Computed values

(101) Hf$_4$TiZn$_5$ surface (P4/mmm, tetragonal), 6.3 Å thick film
functional: PBEsol
surface energy: 2.16 J/m²

In$_3$GaSe$_2$S$_2$ (P3m1, trigonal), neutral gallium on the selenium site (site 2 of 4), 48-atom supercell, elemental reference states
functional: LDA
remark: doubtful: it includes the strain energy of another functional's geometry
formation energy: 2.56 eV

Co2B (I4/mmm)
functional: HISS
density of states within about 0.4 eV of the Fermi level: 0.273 states/eV per atom
spin polarisation near the Fermi level: 11.35 %
largest spin moment on one atom: 2.266 μB
lab value: Co2B (I4/mcm): ordered moment = 0.81 μB (single crystal, for Co, magnetometry)

ZrP2O6F2 (P-3m1), sheet, 2 layers
functional: HSE06+D3
cleavage energy: 0.20 J/m²